compound; space group; system; theory; remark; result; experiment
AgLaBaS3; Cmcm, No. 63; uniaxial strain ε = +3% along [001]; HSE06; -; lowest zone-centre optic mode frequency (negative when imaginary) 45.96 cm-1; -
Co2IrLa; C2/m, No. 12; -; optPBE-vdW; -; net magnetization 0.46 μ_B/atom; -
Mn4CP; I422, No. 97; at the lattice parameters of Mn4BC; MS-B86bl; -; "N(E) within ~0.2 eV of EF 0.849 states/eV per atom; spin polarization around the Fermi energy 24.86 %; largest atomic spin magnetic moment 0.687 μB"; -
Zn3Cd2S3Se2; Imm2, No. 44; -; r2SCAN+D3(BJ)-ATM; without LO-TO splitting; highest phonon wavenumber at q = 0 (without LO–TO splitting) 313 cm-1; -
La2Se3S; Imm2, No. 44; -; LDA; doubtful: it includes the strain energy of another functional's geometry; formation energy per atom -1.70 eV per atom; -
ZrSi2Ge; I4/mmm; -; LDA; -; "N(E) within ~0.2 eV of EF 0.507 states/eV per atom; average vF 5.607 10⁵ m/s"; -
AgTi2B2; Cmmm, No. 65; -; SevenNet-0 (machine-learned potential); -; atomic volume 12.2 Å^3/atom; -
kesterite ZnAg2GeS4; -; -; r2SCAN; -; "lowest zone-centre optic mode frequency (negative when imaginary) 30.70 cm-1; average κL at 300 K 0.884 W/mK; phonon thermal conductivity perpendicular to the c-axis at 300 K 0.912 W/mK; phonon thermal conductivity along the c-axis at 300 K 0.830 W/mK; isotropic average of the lattice thermal conductivity tensor at 300 K in the absence of isotopic disorder 0.887 W/mK"; -
MoN2; P63/mmc, No. 194; uniaxial strain ε = +0.8% along [1-100]; GLLB-SC; -; computed energy gap 1.58 eV; -
SnIrSr; P4/nmm, No. 129; -; HSE06; -; computed energy gap 0.00 eV; -
B19 MoRh; Pmma; +2.4% uniaxial strain along [010]; r2SCAN; -; atomic volume 14.7 Å^3/atom; -
infinite-layer CuSrO2; -; -; PBEsol; -; "resistivity–mean free path product in the basal plane 13.46 10⁻¹⁶ Ω m²; ρ × λ parallel to the c axis 2000 10⁻¹⁶ Ω m²"; -
AgBaGe3; Fmm2, No. 42; -; r2SCAN; -; "N(E) within ~0.4 eV of EF 0.268 states/eV per atom; ω_max(Γ) of the simulation cell 200.9 cm-1"; -
PbTiZrS2; Cmcm, No. 63; -; SevenNet-l3i5 (machine-learned potential); without LO-TO splitting; highest phonon wavenumber at q = 0 (without LO–TO splitting) 440 cm-1; -
rock-salt GaN; -; biaxially strained by -2% in the (111) plane; LDA; -; atomic volume 9.0 Å^3/atom; unstrained GaN (P63mc): volume = 11.52 Å³/atom (diffraction)
AlScN2; P3m1, No. 156; uniaxial strain ε = -2.25% along [11-20]; GW (G0W0@r2SCAN); -; computed smallest direct gap 4.603 eV; -
PbSb2O6-type CaSb2O6; -; biaxially strained by -1.5% in the (0001) plane; PBEsol; -; out-of-plane strain ε⊥ for the (0001) orientation 1.562 %; -
Ag2CdZn3AlGaS8; P1; -; PBEsol; -; incompressibility 73 GPa; -
BaSiF6; Fm-3m, No. 225; -; PBEsol; -; incompressibility 49 GPa; -
AgCsS; P63/mmc, No. 194; -; PBEsol; without LO-TO splitting; highest phonon wavenumber at q = 0 (without LO–TO splitting) 205 cm-1; -
Al2Pt5Sc; I4/mmm, No. 139; -; HSE06; -; lowest zone-centre optic mode frequency (negative when imaginary) 77.16 cm-1; -
PbZnK2O4; P2/m, No. 10; at the lattice parameters of K2CdPbO4; evGW@r2SCAN; -; computed smallest direct gap 2.705 eV; -
AuMo2C; R3m, No. 160; -; r2SCAN+SOC; -; "N(E) within ~0.2 eV of EF 0.748 states/eV per atom; average vF 3.275 10⁵ m/s"; -
InGaBAlP4; Pm; -; mBJ; -; computed smallest direct gap 1.194 eV; -